formula & symmetry & case & measured & functional & result \\
\hline
GaAl$_5$Sb$_6$ & No. 21 & - & - & PET-OMAD-S (machine-learned potential) & volume 29.0 A^3/atom \\
TaMo$_6$ & No. 166 & biaxially strained by -1% in the (0001) plane & - & MACE-MPA-0 (machine-learned potential) & volume 15.9 A^3/atom \\
cubic SrF2 & Fm-3m & - & shear modulus = 35 GPa (cubic, 293 K, polycrystal average from single-crystal data), Young's modulus = 89 GPa, C11 = 124.6 GPa (single crystal, 300 K), C12 = 43.05 GPa (fluorite, single crystal, 300 K, ultrasonic), C44 = 31.7 GPa (cubic, single crystal, 298 K), Poisson's ratio = 0.29 (cubic, polycrystal, 293 K) & r²SCAN & G$_{VRH}$ 35.61 GPa; polycrystalline Young's modulus (Hill) 92.28 GPa; second-order elastic constant C$_{11}$ 127.8 GPa; second-order elastic constant C$_{12}$ 49.03 GPa; second-order elastic constant C$_{44}$ 33.30 GPa; Hill-averaged Poisson ratio 0.296 \\
BAl$_3$P$_3$As & No. 6 & - & - & MACE-MPA-0 (machine-learned potential) & G$_{VRH}$ 36.48 GPa; polycrystalline Young's modulus (Hill) 95.83 GPa; Hill-averaged Poisson ratio 0.313; hardness (Vickers, empirical estimate) 5.509 GPa; longitudinal sound speed in the polycrystalline material 6.928 km/s; shear sound speed (polycrystalline) 3.612 km/s \\